First-principles data

[DFT (PBEsol)] Fe12Ga2SiGe in I4/mmm, tetragonal, spins ferromagnetic: energy of formation = -0.2 eV/atom
[WC] Cd4Sb2Se in I4/mmm: energy of formation = 0.2 eV/atom
[SevenNet-l3i5 (machine-learned potential)] intermetallic MgNb2Pt9 in P4/mmm, tetragonal: energy of formation = -0.6 eV/atom
[DFT-LDA] C16H4Cl4As4 in P-1 (remark: doubtful: it includes the strain energy of another functional's geometry): energy of formation = 0.3 eV/atom
[SG4] trigonal BaSi2: energy of formation = -0.5 eV/atom; vs experiment: BaSi2 (Pnma): formation enthalpy -140 kJ/mol (powder, Knudsen effusion vapour pressures)
[PET-MAD-S 1.6 (machine-learned potential)] Ta3TiC2Ge2 in P3m1, trigonal: energy of formation = -0.7 eV/atom
[MACE-MPA-0 (machine-learned potential)] intermetallic PdAuAg2Bi6 in P2, monoclinic: energy of formation = 0.0 eV/atom
[SG4] gold silicide AuSi2 in Pbca, orthorhombic: energy of formation = 0.0 eV/atom
[DFT (PBEsol)] Ga5Sb2AsS3 in Pmm2, orthorhombic: energy of formation = -0.4 eV/atom
[r2SCAN meta-GGA] Ti4PtGa in I422: energy of formation = -0.5 eV/atom
[optB88-vdW] C12H4I4Te2S4 in P-1, triclinic (remark: doubtful: it includes the strain energy of another functional's geometry): energy of formation = 0.2 eV/atom
[DFT (PBEsol)] RuNi5Si6 in Pmm2: energy of formation = -0.6 eV/atom
[PET-MAD-S 1.6 (machine-learned potential)] B3Al4As6Sb in Imm2, orthorhombic: energy of formation = -0.1 eV/atom
[MACE-MPA-0 (machine-learned potential)] GePbC2 in P3m1, trigonal (remark: doubtful: it includes the strain energy of another functional's geometry): energy of formation = 1.0 eV/atom
[r²SCAN+rVV10] TaMoCo5Ru in P4/mmm (remark: doubtful: a missing or small moment may come from starting with too little spin, or none): energy of formation = 0.0 eV/atom
[r2SCAN meta-GGA] cadmium copper zinc oxide CdCuZn2O4 in P2/m, monoclinic: energy of formation = -1.2 eV/atom